DFT results

Co6Pd [P-3m1] was studied in LDA (remark: doubtful: it includes the strain energy of another functional's geometry), where its enthalpy of formation equals 0.08 eV atom⁻¹. Within PBE+D3(BJ), Bi3Sb3Te4Se2 [P3m1, trigonal] is found to have a volume per atom of 30.7 Å³ per atom. Within LDA, MgCdTe2 [P3m1] (-3% uniaxial strain along [11-20]) is found to have an energy difference ΔE with respect to the unstrained lattice of 3.730 meV/atom and a uniaxial stress σ (positive in tension) of -1.197 GPa. ordered CdS0.25Te0.75 [P-4m2, tetragonal] was studied in RPBE, where its calculated band gap Eg equals 0.68 eV. Within GGA-PBEsol, the vanadium manganese oxide VMn3O8 [Pmmm, orthorhombic] is found to have a total magnetic moment per atom of 0.30 μB/atom. Experimentally, unstrained Na3Sb (P63/mmc) has a volume of 29.48 Å³/atom (diffraction). Within WC, Na3As-type sodium antimonide ((0001)-plane biaxial strain: +0.75%) is found to have a volume per atom of 29.7 Å³ per atom. A sheet of zinc bismuth telluride ZnBi2Te4 (biaxial in-plane strain ε = +3.6%) was studied in revPBE (remark: doubtful), where its directionally averaged hole effective mass (harmonic mean) equals 0.783 m₀. Experiment gives GaN (P63mc) a band gap of 3.44 eV (wurtzite, 300 K). Within GGA-PBEsol, wurtzite gallium nitride is found to have a calculated band gap Eg of 1.67 eV. Bi2RuFeO6 [R3] (+3% uniaxial strain along [0001]) was studied in r²SCAN, where its DOS within ~0.2 eV of EF equals 0.502 states/eV per atom, its spin polarisation near the Fermi level equals 64.18 % and its maximum atom-resolved spin moment equals 3.960 Bohr magnetons. Within GGA-PBEsol, a sheet of molybdenum ditelluride (remark: without LO-TO splitting) is found to have a highest optical phonon frequency at Γ of 296 cm^-1. Within GGA-PBE, the magnesium tin arsenide MgSnAs2 [R3m, rhombohedral] (-1.5% uniaxial deformation along [0001]) is found to have a volume per atom of 28.4 Å³ per atom. the lead zirconium tin oxide Pb2ZrSnO6 [R3m, rhombohedral] was studied in PBE0@PBE, where its calculated band gap Eg equals 5.11 eV. the Nb-Ta-Ru-Co compound NbTaRuCo5 [Pmm2, orthorhombic] was studied in WC, where its DOS within ~0.2 eV of EF equals 1.007 states/eV per atom. Ga7Sb6As [R3m, rhombohedral] was studied in PET-OMAD-S (machine-learned potential), where its incompressibility equals 50 GPa. Heusler Ru2FeSi was studied in SevenNet-l3i5 (machine-learned potential) (remark: without LO-TO splitting), where its highest optical phonon frequency at Γ equals 222 cm^-1. Within HSE06@PBE, ordered Si0.875Ge0.125 [P-43m, cubic] ((001)-plane biaxial strain: -1.2%) is found to have a calculated band gap Eg of 0.86 eV. MgScGaSnN4 [Pm, monoclinic] was studied in GGA-PBEsol (remark: doubtful), where its static dielectric constant ε0 equals 11.8. GaAl4P5 [Cm] (-2% biaxial strain in the (001) plane) was studied in PBE0@PBE, where its calculated band gap Eg equals 2.67 eV. K4HgCS [R3m, rhombohedral] ((0001)-plane biaxial strain: -2%) was studied in GGA-PBE, where its volume per atom equals 29.6 Å³ per atom. the lithium nickel gallium oxide Li2Ni3GaO6 [C2, monoclinic] was studied in PBE+U, where its total magnetic moment per atom equals 0.42 μB/atom. In the lab, unstrained PtS (P42/mmc) shows a density of 10.04 g/cm³ (300 K). In the lab, unstrained PtS (cooperite, tetragonal, P42/mmc) shows a = 3.47, c = 6.11 Å. Within GGA-PBEsol, tetragonal platinum(II) sulfide ((001)-plane biaxial strain: +0.75%) is found to have a lattice constant a of 3.501 Å, a lattice parameter c of 6.029 Å, a crystal density of 10.21 g/cm3, an average nearest-neighbor distance of 2.310 Å, a smallest first-neighbour distance of platinum of 2.310 Å and a d_max from Pt to its first coordination shell of 2.310 Å. Zr3WGe3Si5 [P2, monoclinic] was studied in CHGNet 0.3.0 (machine-learned potential), where its volume per atom equals 16.5 Å³ per atom. ordered Hf0.5Ti0.5O2 [Pc, monoclinic] (+0.5% uniaxial deformation along [100]) was studied in GGA-PBE (remark: doubtful), where its directionally averaged hole effective mass (harmonic mean) equals 3.078 m₀. C14 HfOs2 was studied in r2SCAN+rVV10, where its DOS within ~0.4 eV of EF equals 0.826 states/eV per atom.